| Crystal | Space group | Case | Functional | Remark | Result | measured |
|---|---|---|---|---|---|---|
| NiCoCu | I4mm | - | EAM (force field) | - | atomic volume 11.3 Å³/atom | - |
| Sc5YN6 | Pmmm | +1.6% biaxial strain in the (001) plane | LAK | - | computed band gap Eg 0.53 eV | - |
| SnAs2O7 | P21/c | - | HSE06@PBE | - | computed band gap Eg 3.83 eV | - |
| Al2CoRu | Fm-3m | - | DFT (PBE) | doubtful | electronic DOS in a window of about ±0.2 eV centered on the Fermi energy 0.509 states/eV per atom | - |
| AuNaTe4 | P2/c | - | PET-MAD-S 1.6 (machine-learned potential) | doubtful: it relaxed to a cell whose proportions differ from the given one's by over 8% | lowest optical phonon frequency at Γ (imaginary shown as negative) 33.51 cm^-1 | - |
| GeBiSbS4 | I-4m2 | - | PET-MAD-S 1.6 (machine-learned potential) | - | atomic volume 23.9 Å³/atom | - |
| molybdomenite (lead(II) selenite) | - | - | r2SCAN+rVV10 | - | atomic volume 15.5 Å³/atom | volume = 15.93 Å³/atom (diffraction) |
| Pb3GeSn2 | Imm2 | +4.5% biaxial strain in the (010) plane | DFT (PBEsol) | - | computed band gap Eg 0.00 eV | - |
| In3LaB4O12 | R32 | - | DFT (PBE) | - | atomic volume 11.9 Å³/atom | - |
| TiO2 (titanium(IV) oxide) | P3121 | - | PET-MAD-S 1.6+D3(BJ) (machine-learned potential) | - | atomic volume 19.6 Å³/atom | TiO2 (P42/mnm): volume = 10.39 Å³/atom (300 K, diffraction) |
| SnSiO4 | C2 | - | DFT (PBEsol) | - | computed Eg^dir 3.052 eV | - |
| LuF3 (lutetium(III) fluoride) | P-3c1 | +3.6% uniaxial strain along [0001] | DFT (PBEsol) | - | cell parameter a 6.495 Å; lattice constant c 6.999 Å; mass density 9.040 g/cm3; mean NN distance 2.212 Å; min. Lu–1NN distance 2.176 Å; maximum first-shell Lu–neighbour separation r_max 2.374 Å | unstrained LuF3 (Pnma): density = 8.29 g/cm³ (293 K) |
| Na4LiBr5 | I4/mmm | +0.5% uniaxial strain along [001] | DFT (r2SCAN) | - | atomic volume 25.4 Å³/atom | - |
| GeSiC2 | R3m | - | DFT (PBEsol) | - | lowest optical phonon frequency at Γ (imaginary shown as negative) 202.5 cm^-1 | - |
| cubic perovskite rubidium trifluorocadmate | - | - | DFT (PBE) | - | computed band gap Eg 3.19 eV | - |
| HgSe | P3221 | - | PBE+D3(BJ) | - | atomic volume 25.7 Å³/atom | HgSe (F-43m): volume = 28.07 Å³/atom (diffraction) |